{"compound": "WSbBi", "space_group": "Pmn2_1", "method": "r²SCAN", "remark": "doubtful: it includes the strain energy of another functional's geometry", "E_f [eV atom⁻¹]": 0.6}
{"compound": "DyNbS4", "space_group": "I-4m2", "system": "at 3 GPa", "method": "PBEsol", "net spin moment [Bohr magnetons per atom]": 0.8}
{"compound": "TaVRe2", "space_group": "P2/m", "system": "on the lattice of TaNbRe2", "method": "PBE", "electronic density of states near the Fermi level (within about 0.2 eV) [states/eV per atom]": 0.609, "average Fermi velocity [10⁵ m/s]": 5.051}
{"compound": "La2RuTiO6", "space_group": "Fm-3m", "system": "external pressure of 15 GPa", "method": "PET-OMat-S (machine-learned potential)", "mean atomic volume [Å^3/atom]": 12}
{"compound": "Li2TaVO6", "space_group": "C2/m", "method": "PET-OMat-S (machine-learned potential)", "mean atomic volume [Å^3/atom]": 12}
{"compound": "titanium orthosilicate", "space_group": "F-43m", "method": "PBE", "theoretical minimum direct band gap [eV]": 4.357}
{"compound": "Fe2CoPd", "space_group": "P4/mmm", "system": "[100], [001] shear strain component = +4.5%", "method": "SevenNet-0 (machine-learned potential)", "strain energy Es [meV atom⁻¹]": 6.850, "shear component of the stress tensor [GPa]": 3.879}
{"compound": "magnesium silicon nitride", "space_group": "R3m", "method": "PBE+D3(BJ)", "calculated density [g/cm3]": 3.097, "mean nearest-neighbour distance [Å]": 1.782, "cell parameter a [Å]": 3.070, "c-axis length [Å]": 15.84, "⟨d⟩ from the Mg site to its 4 NNs [Å]": 2.000, "observed": "MgSiN2 (Pna21): density = 3.12 g/cm³ (X-ray density, X-ray powder diffraction)"}
{"compound": "GeSi3", "space_group": "P3m1", "method": "GLLB-SC", "theoretical minimum direct band gap [eV]": 1.143}
{"compound": "ScYAl2N4", "space_group": "Pm", "method": "PBE", "E_f [eV atom⁻¹]": -1.3}
{"compound": "8H-SiC", "space_group": "P63mc", "system": "+1.6% uniaxial strain along [1-100]", "method": "PBE", "conduction-band effective mass [m_0]": 0.38, "observed": "unstrained SiC (α, P63mc): electron mass = 0.6 m_e (averaged effective mass)"}
{"compound": "MgZn2Te3", "space_group": "Imm2", "system": "+2% biaxial strain in the (001) plane", "method": "PET-OMAD-S (machine-learned potential)", "strain energy Es [meV atom⁻¹]": 3.690, "avg. in-plane stress (+ = tension) [GPa]": 0.977}
{"compound": "CsLi6BiO6", "space_group": "R-3m", "method": "MACE-MPA-0 (machine-learned potential)", "bulk modulus K [GPa]": 86}
{"compound": "Hf3NbC4", "space_group": "Pm-3m", "system": "external pressure of 4 GPa", "method": "r²SCAN", "theoretical E_gap [eV]": 0.0}
{"compound": "YSc2AlN4", "space_group": "C2", "system": "(100) biaxial strain, ε = +0.75%", "method": "PBEsol", "distance from scandium to the furthest atom in its first coordination sphere [Å]": 2.341, "strain component in the direction normal to (100) [%]": -0.352}
{"compound": "RbLiSO", "space_group": "P3m1", "method": "AM05", "theoretical E_gap [eV]": 1.0}
{"compound": "ZrAu4", "space_group": "Pnma", "method": "PBE", "electronic density of states near the Fermi level (within about 0.4 eV) [states/eV per atom]": 0.335}
{"compound": "hafnium germanate", "space_group": "Pnc2", "method": "PBE", "reciprocal of the direction-averaged inverse hole effective mass [m_0]": 1.654}
{"compound": "orthorhombic indium monosulfide", "method": "PW91", "remark": "doubtful: it relaxed to a cell whose proportions differ from the given one's by over 8%", "theoretical E_gap [eV]": 1.4, "observed": "band gap = 1.9 eV (single crystal, 300 K, optical measurements)"}
{"compound": "MgCdZn6O8", "space_group": "Cm", "system": "(001) biaxial strain, ε = +1%", "method": "MACE-MPA-0 (machine-learned potential)", "mean atomic volume [Å^3/atom]": 13}
{"compound": "NbOI2", "system": "sheet", "method": "PBEsol", "remark": "doubtful", "cell parameter a [Å]": 3.891, "mean nearest-neighbour distance [Å]": 2.312}
{"compound": "SnGeSi", "space_group": "Imm2", "method": "PBE", "mean atomic volume [Å^3/atom]": 27}
{"compound": "cerium monosilicide", "space_group": "Pnma", "system": "-2% uniaxial deformation along [010]", "method": "PBE", "cell parameter a [Å]": 8.259, "lattice constant b [Å]": 3.811, "c-axis length [Å]": 5.857, "calculated density [g/cm3]": 6.060, "mean nearest-neighbour distance [Å]": 2.738, "smallest first-neighbour distance of cerium [Å]": 3.024, "observed": "CeSi (Pnma): a = 8.3, b = 3.955, c = 5.952 Å (diffraction, on the paper's own axes); unstrained CeSi (Pnma): density = 5.67 g/cm³ (X-ray density)"}
{"compound": "Ge3SeTe2", "space_group": "C2/m", "system": "external pressure of 4 GPa", "method": "BLYP", "remark": "doubtful: the gap is so narrow that the bands may be crossed or inverted", "theoretical minimum direct band gap [eV]": 0.140}